DFT results

Pd14AuIn (Amm2) was studied in r2SCAN, where its formation energy equals -0.11 eV/atom.
Pd7 Sn2 Y1 (I4/mmm) was studied in r2SCAN, where its formation energy equals -0.60 eV/atom.
La4GeSb2 (I-42d) was studied in r2SCAN+rVV10, where its formation energy equals -1.22 eV/atom.
Within r2SCAN, Fe1 Pt1 (I4₁/amd) is found to have a formation energy of -0.28 eV/atom. When Fe1 Pt1 (P4/mmm) is measured, the formation enthalpy is -45.9 kJ/mol (give or take 0.02).
C11H12N2O (P21) was studied in r2SCAN+rVV10, where its formation energy equals -0.09 eV/atom.
Within r2SCAN, La1 Na1 O12 Sr2 Ti4 (P4̄2m) is found to have a formation energy of -3.38 eV/atom.
As3 La8 S1 Se4 (R3̄m) was studied in r2SCAN+rVV10, where its formation energy equals -2.17 eV/atom.
Ba1 Cs1 S4 V1 (P2₁/m) was studied in r2SCAN+rVV10, where its formation energy equals -1.66 eV/atom.